First-principles data

Compound	Space group	Case	Method	Remark	Highest optical phonon frequency at Γ [cm^-1]	experiment
LuNbS4	P2/c	-	GGA-PBEsol	without LO-TO splitting	428	-
Hf2 Sc9 Zr1	Immm	-0.75% uniaxial strain along [010]	r²SCAN	without LO-TO splitting	210	-
Mn2 Ni3 Y1	P6/mmm	-	GGA-PBEsol	without LO-TO splitting	312	-
N6 Nb1 Ta1 Zn4	C2	-	GGA-PBEsol	without LO-TO splitting	771	-
TaAu	Cmme	at 10 GPa	MACE-MPA-0 (machine-learned potential)	doubtful: it relaxed to a cell whose proportions differ from the given one's by over 8%; without LO-TO splitting	146	-
α-V2O5	Pmmn	+4.5% uniaxial strain along [010]	HSE	doubtful: it relaxed to a cell whose proportions differ from the given one's by over 8%; without LO-TO splitting	1125	unstrained V2O5 (layered V2O5 (PDF 41-1426), Pmmn): highest zone-centre phonon 996 cm⁻¹ (powder, operando Raman spectroscopy)
Cd1 Mg2 O4 Zn1	P-4m2	at 2 GPa	GGA-PBEsol	without LO-TO splitting	617	-
As3 Cu1 Ge2	Imm2	-	r²SCAN	without LO-TO splitting	278	-
Sn1 Y1 Zr1	P4/nmm	on the lattice of YZrBi	HSE	without LO-TO splitting	225	-
Ag1 F8 Y2	C2/m	-	PET-MAD-S 1.6 (machine-learned potential)	without LO-TO splitting	485	-
Co1 Ni5	P4/mmm	+1.6% uniaxial strain along [110], other dimensions held	MACE-MPA-0 (machine-learned potential)	without LO-TO splitting	255	-
rock-salt BaO	-	+1.2% biaxial strain in the (001) plane	GGA-PBEsol	without LO-TO splitting	114	unstrained BaO (Fm-3m): highest zone-centre phonon 146 cm⁻¹ (infrared TO mode)
TaZn3	P4/mmm	-	GGA-PBEsol	without LO-TO splitting	211	-
CdHg2ZnS4	Cm	-1.5% uniaxial strain along [100], other dimensions held	HSE	without LO-TO splitting	319	-
Ac1 Al1 K2 Se4	P2/m	-	MACE-MPA-0 (machine-learned potential)	without LO-TO splitting	212	-
CdHgSe2	Cm	-	GGA-PBEsol	without LO-TO splitting	181	-